Experimentally, SrCuSF (P4/nmm) has a volume of 16.94 Å³/atom (diffraction). PET-MAD-S 1.6 (machine-learned potential) gives SrCuSF [P4/nmm] a V/N of 17 Å³/atom.